GeSiCSn (R3m), neutral Sn-on-Ge antisite, under -2% of biaxial strain in the (0001) plane (on the ordered crystal's own axes), 28-atom cell | optB88-vdW | density of states within about 0.4 eV of the Fermi level 0.071 states/eV per atom
CsRbO6Cl2 (R3m), Se substituting for Cl (site 2 of 2), 1 in 6 | HSE06@PBE | theoretical widest gap near the Fermi level 4.363 eV | theoretical gap between filled and empty levels 2.053 eV | net spin moment of the cell 1 μB | largest spin moment on one atom 0.145 μB
GeSiN2O (P21), (100) surface, 14.4 Å film | PBE+D3(BJ) | electron affinity 3.85 eV
AlInCu2O4 (P-3m1) | DFT-PBEsol (remark: doubtful) | hole mass (harmonic mean over directions) 3.206 m_e
cubic LuH2, neutral interstitial carbon atom, 24-atom cell, H-rich | optB88-vdW | defect formation energy 1.32 eV
Ga2In2Se3Te (P3m1) | PBE+D3(BJ) | lattice constant a 3.961 Å | lattice constant c 16.57 Å
rock salt NaF (Fm-3m), substitutional oxygen on the fluorine site, 1 in 16 | DFT-PBEsol | net spin moment of the cell 0.999 μB
HfTiH2 (Pm) | DFT-PBEsol | density of states within about 0.4 eV of the Fermi level 0.578 states/eV per atom
AlGaAs2(0 1 0) surface (Cm), 8.0 Å film | DFT-PBEsol | mean distance to the nearest neighbour 2.445 Å | distance between the film's outermost nuclei 6.567 Å | shortest distance between two atoms 2.431 Å
HfZrO4(1 0 0) surface (I-4m2), 8.1 Å film | DFT-PBEsol | electron affinity 2.92 eV
Fe7NbTa5 (R3m) | SevenNet-l3i5 (machine-learned potential) | transverse speed of sound in a polycrystal 2.396 km/s | elastic Debye temperature 332.2 K
MnS (Fm-3m) | DFT (LDA) | net moment 1.69 μB/atom
HfSn3O8 (Cmmm), Bi substituting for Sn (site 1 of 2), 1 in 6 | DFT (r2SCAN) (remark: doubtful) | net spin moment of the cell 0.499 μB | largest spin moment on one atom 0.100 μB
CdMgO2 (P-4m2) | SCAN | volume 13.8 Å³/atom
MoW4Ta3 (Pmm2), substitutional niobium on the tantalum site (12-fold site), 16.7% Nb | DFT-PBEsol | lattice constant a 5.110 Å | lattice constant b 5.130 Å | lattice constant c 5.070 Å | mean distance from the doped site to its 12 nearest neighbours 2.857 Å | change in volume per atom -0.046 %
tetragonal WO3 (P4/nmm) | PW91 | energy of formation -2.25 eV/atom; vs experimental value: WO3 (P21/c): formation enthalpy -842.9 kJ/mol
cubic BAs (F-43m), (110) surface, 20.4 Å film | hybrid DFT (HSE06) | ionization energy 5.50 eV
GeSi5N8 (Pm), substitutional sulfur on the nitrogen site (site 3 of 8), 1 in 16 | PBE0@PBE (remark: doubtful) | theoretical widest gap near the Fermi level 2.273 eV
Zn2AsI(11-20) surface (P3m1), 4.2 Å film | DFT-PBEsol | surface energy 0.22 J/m2
GaAlIn4P4As2 (P2), neutral arsenic antisite on the phosphorus site, 24-atom cell, from the pure elements | DFT-PBE (remark: doubtful: it includes the strain energy of another functional's geometry) | defect formation energy 0.22 eV
Ta2VN3 (P3), neutral V vacancy (3-fold site), 36-atom cell, from the pure elements | DFT (r2SCAN) | defect formation energy 4.77 eV
AlGaIn2O6 (P-6m2) | DFT-PBEsol | theoretical widest gap near the Fermi level 1.467 eV | theoretical gap between filled and empty levels 1.467 eV
HfBaO2S (P4mm) | HSEsol | theoretical widest gap near the Fermi level 3.999 eV | theoretical gap between filled and empty levels 3.999 eV
GeO2, (001) thin film, about 7 Å thick | DFT-PBEsol | theoretical smallest direct gap 0.462 eV
PtSSe (P21/m), neutral missing sulfur atom, 24-atom cell | GFN1-xTB (tight binding) (remark: doubtful: it relaxed to a cell whose proportions differ from the given one's by over 8%) | density of states within about 0.4 eV of the Fermi level 0.349 states/eV per atom
monoclinic InSe, two-dimensional crystal, 2 layers | PET-OMAD-S+D3(BJ) (machine-learned potential) | cleavage energy 0.85 J/m2
VCa3CAs2 (P-6m2), neutral arsenic antisite on the carbon site, 28-atom cell | DFT (r2SCAN) | density of states within about 0.4 eV of the Fermi level 0.559 states/eV per atom | spin polarisation near the Fermi level 12.48 % | net spin moment of the cell 9.232 μB | largest spin moment on one atom 1.586 μB
AlNiRuTa(1 1 0) surface (P4mm), 8.4 Å film | DFT-PBEsol | density of states within about 0.2 eV of the Fermi level 0.738 states/eV per atom
anticotunnite Na2S(0 1 0) surface, 4.3 Å film | DFT (LDA) | ionization energy 3.45 eV
Pd2KO3 (R-3m), substitutional strontium on the potassium site, 1 in 8 | revPBE (remark: doubtful: a missing or small moment may come from starting with too little spin, or none) | net spin moment of the cell 0.000 μB | largest spin moment on one atom 0.000 μB
rhombohedral Ni3S2(0001) surface, 9.5 Å film | DFT-PBE | mean distance to the nearest neighbour 2.223 Å | distance between the film's outermost nuclei 8.445 Å | shortest distance between two atoms 2.177 Å
AlGaO3 (Cm) | DFT-PBE | lattice constant a 12.22 Å | lattice constant b 3.011 Å | lattice constant c 5.772 Å | β of the conventional cell 103.8 °